{"compound": "BaCo2As2", "space_group": "I4/mmm, tetragonal", "method": "r2SCAN", "volume [Å³ per atom]": 19.3}
{"compound": "Hg3Zn2S5", "space_group": "R3m, rhombohedral", "system": "biaxial ε∥ = +1%, (11-20) plane", "method": "MACE-MPA-0+D3(BJ) (machine-learned potential)", "volume [Å³ per atom]": 23.5}
{"compound": "C2N4O4S3", "space_group": "C2/c, monoclinic", "method": "rVV10", "volume [Å³ per atom]": 14.8, "experiment": "volume 15.61 Å³/atom (293 K, diffraction)"}
{"compound": "Co2GaGe", "space_group": "Fm-3m, cubic", "system": "uniaxial [111] strain of +0.75%", "method": "PBEsol", "volume [Å³ per atom]": 11.7}
{"compound": "orthorhombic inverse perovskite Ca3SiO", "space_group": "Pnma, orthorhombic", "system": "biaxial ε∥ = +1%, (010) plane", "method": "HSE06", "volume [Å³ per atom]": 21.2, "experiment": "unstrained Ca3SiO (Pnma): volume 20.98 Å³/atom (diffraction)"}
{"compound": "GeCl2Br2", "space_group": "C2/c, monoclinic", "system": "under an applied pressure of 4.5 GPa", "method": "PBEsol+D3", "volume [Å³ per atom]": 23.5}
{"compound": "SmS2", "space_group": "P4/nmm, tetragonal", "method": "rVV10", "volume [Å³ per atom]": 21.5}
{"compound": "CuBiS2", "space_group": "I-42d", "method": "r2SCAN", "volume [Å³ per atom]": 24.2, "experiment": "CuBiS2 (Pnma): volume 21.81 Å³/atom (diffraction)"}
{"compound": "V6CrFe", "space_group": "Cmmm, orthorhombic", "system": "under an applied pressure of 5 GPa", "method": "SevenNet-l3i5 (machine-learned potential)", "volume [Å³ per atom]": 12.4}
{"compound": "FePt3", "space_group": "I4/mmm, tetragonal", "system": "biaxial ε∥ = -0.75%, (001) plane", "method": "LDA", "volume [Å³ per atom]": 13.9, "experiment": "unstrained FePt3 (Pm-3m): volume 14.42 Å³/atom (diffraction)"}
{"compound": "Sn4SeS3", "space_group": "Pm, monoclinic", "system": "biaxial ε∥ = -2.4%, (010) plane", "method": "r2SCAN", "volume [Å³ per atom]": 25.0}
{"compound": "Hf2NbS3Te3", "space_group": "P3m1, trigonal", "system": "biaxial ε∥ = -1%, (0001) plane", "method": "r2SCAN+D3(BJ)", "volume [Å³ per atom]": 24.6}
{"compound": "C4F6", "space_group": "R-3m, rhombohedral", "system": "biaxial ε∥ = +3%, (0001) plane", "method": "HSE06+D3", "remark": "doubtful: two programs disagree under rVV10", "volume [Å³ per atom]": 14.8}
{"compound": "titanite-type CaGe2O5", "space_group": "C2/c", "method": "PET-MAD-S 1.6 (machine-learned potential)", "volume [Å³ per atom]": 11.4, "experiment": "CaGe2O5 (P1): volume 11.28 Å³/atom (diffraction)"}
{"compound": "Co2AgCu", "space_group": "P4mm, tetragonal", "method": "r2SCAN", "volume [Å³ per atom]": 12.7}
{"compound": "RhPt3", "space_group": "Pm-3m, cubic", "system": "biaxial ε∥ = +2.4%, (001) plane", "method": "r2SCAN-L", "volume [Å³ per atom]": 15.5}